PET-MAD-S 1.6 (machine-learned potential) predicts that Zn3AuPd2 (space group #123) (at 5 GPa) has a volume of 14.0 Å³ per atom.
optPBE-vdW predicts that Ta2WNb2C5 (space group P3m1) has a density of states within about 0.2 eV of the Fermi level of 0.689 states/eV per atom.
rVV10 predicts that MgRh3Ca2 (space group #166) has a density of states within about 0.2 eV of the Fermi level of 0.830 states/eV per atom.
vdW-DF gives InFe2B2 (space group #65) a magnetic moment of 0.00 μB per atom.
r2SCAN-L gives In2GaAlSb3As (space group P1) a volume of 30.4 Å³ per atom.
HISS predicts that ordered YAgSe1.5S0.5 (space group #8) (at 4 GPa) has a calculated smallest direct gap of 2.778 eV.
HISS predicts that WSe3 (space group Im-3) (-2% biaxial strain in the (001) plane) has a volume of 21.5 Å³ per atom.
MACE-MPA-0 (machine-learned potential) predicts that Al5In2Sb7 (space group #160) has a bulk modulus of 47 GPa.
r2SCAN+D3(BJ)-ATM gives Cd4STe3 (space group Pmm2) a formation energy of -0.59 eV per atom.
HSE06 gives zirconium disulphide (space group #166) (on the lattice of ZrSe2) a calculated band gap of 2.04 eV. In experiments on unstrained ZrS2 (P-3m1), the band gap is 1.82 eV.
PET-OMat-S (machine-learned potential) predicts that AgSrSi (space group #194) has a shear modulus (Hill average) of 21.22 GPa, a Young's modulus (Hill average) of 55.34 GPa, an elastic constant C11 of 86.81 GPa, an elastic constant C12 of 51.50 GPa, an elastic constant C13 of 25.70 GPa and an elastic constant C33 of 60.91 GPa.
SevenNet-l3i5+D3(BJ) (machine-learned potential) predicts that MgCs2H4 (space group #139) (-0.8% uniaxial strain along [100]) has a lowest optical phonon at the zone centre (negative if imaginary) of -250.8 cm⁻¹.
PET-MAD-S 1.6+D3(BJ) (machine-learned potential) gives Al6PAs5 (space group #156) a volume of 22.2 Å³ per atom.
r2SCAN gives 10H-carborundum (space group #156) (-0.5% biaxial strain in the (10-10) plane) an energy relative to the unstrained cell of 0.937 meV/atom and a mean in-plane stress, positive in tension of -2.933 GPa.
PBEsol gives RbCN (space group #59) a hole mass (harmonic mean over directions) of 3.282 m_e, a shear modulus (Hill average) of 4.34 GPa, a Young's modulus (Hill average) of 11.88 GPa, a Poisson's ratio (Hill average) of 0.369 and a longitudinal speed of sound in a polycrystal of 2.943 km/s.
HSE06 gives bismuth trioxide (space group #167) a volume of 16.3 Å³ per atom. Experiment gives Bi2O3 (P-421c) a volume of 16.91 Å³/atom (diffraction).